Simulation summary

## monoclinic CuGeO₂ in C2/m, external pressure of 3 GPa
DFT (LDA) results
average volume per atom: 10.2 Å^3/atom

## orthorhombic Hf₂Ti₂VN₅ in Imm2
DFT (PBEsol) results
average volume per atom: 10.1 Å^3/atom

## monoclinic Zn₃MoN₄ in P2₁
PET-OMAD-S (machine-learned potential) results
average volume per atom: 12.3 Å^3/atom
observed: Zn3MoN4 (Pmn21): volume 12.33 Å³/atom (295 K, diffraction)

## Ga2PSb in R3m, -2.4% biaxial strain in the (11-20) plane
PET-MAD-S 1.6 (machine-learned potential) results
average volume per atom: 23.6 Å^3/atom

## orthorhombic Na₂MnGe₂O₆ in Fdd2
PBE+U results
average volume per atom: 15.1 Å^3/atom

## monoclinic Sr₂HfPbO₆ in C2/m
optB88-vdW results
average volume per atom: 14.7 Å^3/atom

## trigonal InGa₂PAs₂ in P3m1
PET-OMat-S (machine-learned potential) results
average volume per atom: 24.7 Å^3/atom

## BAl3As4 in Amm2, Amm2 order
DFT (PBEsol) results
average volume per atom: 20.5 Å^3/atom

## RuFe2Pd in P4/mmm, -0.8% uniaxial strain along [100]
MACE-MPA-0 (machine-learned potential) results
average volume per atom: 13.7 Å^3/atom

## tetragonal In₂AlAsSb₂ in I4̄m2
optB88-vdW results
average volume per atom: 32.3 Å^3/atom

## trigonal SnPt₂S₆ in P3̄1m, (0001) biaxial strain, ε = +2%
rev-vdW-DF2 results
average volume per atom: 21.1 Å^3/atom

## rhombohedral Ga₂Al₃P₂As₃ in R3m
DFT (PBEsol) results
average volume per atom: 21.8 Å^3/atom

## orthorhombic NbZrV₂Si₄ in Pmm2, external pressure of 12 GPa
MACE-MPA-0 (machine-learned potential) results
average volume per atom: 14.1 Å^3/atom

## orthorhombic ZrNiSi₂ in Pmn2₁, (010) biaxial strain, ε = -0.5%
DFT (PBEsol) results
average volume per atom: 14.0 Å^3/atom

## monoclinic AuGaBr₄ in C2/m
DFT (LDA) results
average volume per atom: 25.1 Å^3/atom

## diamond-cubic Ge
DFT (r2SCAN) results
average volume per atom: 22.9 Å^3/atom
observed: volume 22.64 Å³/atom (298 K, diffraction)

## orthorhombic MnPtPdNi in Pmmm
DFT (PBEsol) results
average volume per atom: 13.3 Å^3/atom

## orthorhombic InGaNAs in Pmm2, (100) biaxial strain, ε = -2%
DFT (PBEsol) results
average volume per atom: 18.3 Å^3/atom

## tetragonal Hf₂ZrC₃ in I4/mmm
PET-OMat-S (machine-learned potential) results
average volume per atom: 12.7 Å^3/atom

## tetragonal PrNi₂Sb₂ in I4/mmm
PET-OMat-S (machine-learned potential) results
remark: not the ground state
average volume per atom: 20.5 Å^3/atom

## tetragonal LiInO₂, (100) biaxial strain, ε = +1.2%
PET-OMat-S (machine-learned potential) results
average volume per atom: 11.5 Å^3/atom

## tetragonal BaInP in I4₁md, external pressure of 4.5 GPa
DFT (LDA) results
average volume per atom: 26.0 Å^3/atom

## rhombohedral Al₄C₂Ge in R3m
DFT (LDA) results
average volume per atom: 14.1 Å^3/atom

## monoclinic WMoN₂ in Cc, (010) biaxial strain, ε = +1.5%
DFT (r2SCAN) results
average volume per atom: 10.4 Å^3/atom